Computed values

MEAM (force field) predicts that AlN (F-43m) (+0.8% biaxial strain in the (001) plane) has a volume of 10.4 Å³ per atom. When unstrained AlN (P63mc) is measured, the volume is 10.43 Å³/atom (diffraction).
DFT (LDA) gives a sheet of ZrSeTe a work function of 5.13 eV.
rSCAN gives O6Pb2SnTi (P4/mmm, tetragonal) (remark: doubtful: it includes the strain energy of another functional's geometry) a formation energy of -2.08 eV per atom.
DFT-PBE predicts that W2CoGa (Fm-3m) (remark: doubtful) has a density of states within about 0.2 eV of the Fermi level of 0.944 states/eV per atom, a mean Fermi velocity of 3.368 10⁵ m/s and a largest spin moment on one atom of 1.089 μB.
MACE-MPA-0 (machine-learned potential) gives CN2TaV2 (P3m1, trigonal) a shear modulus (Hill average) of 81.32 GPa, a Young's modulus (Hill average) of 222.2 GPa, an elastic constant C11 of 458.9 GPa, an elastic constant C12 of 215.7 GPa, an elastic constant C13 of 156.9 GPa and an elastic constant C33 of 520.4 GPa.
PET-OMAD-S (machine-learned potential) gives lithium lead iodide (LiPbI3) (Pm-3m, cubic) a formation energy of -0.67 eV per atom.
DFT-r2SCAN gives GaAl2BAs4 (Pm) a hole mass (harmonic mean over directions) of 0.235 m_e.
DFT-PBE gives CHfNTi (P4/mmm, tetragonal) a volume of 11.2 Å³ per atom.
PBE+D3(BJ) gives CdHgS3Zn (P3m1, trigonal) a formation energy of -0.58 eV per atom.
DFT-PBE gives a sheet of yttrium chloride (YCl3) (biaxial strain ε_∥ = +0.75%) (remark: without LO-TO splitting) a highest zone-center phonon of 297 cm⁻¹.
LDA+SOC gives a sheet of MoPtSe4 a density of states within about 0.2 eV of the Fermi level of 0.780 states/eV per atom.
DFT (LDA) gives Mo2Se8TaW (P-6m2, hexagonal) a density of states within about 0.4 eV of the Fermi level of 0.202 states/eV per atom.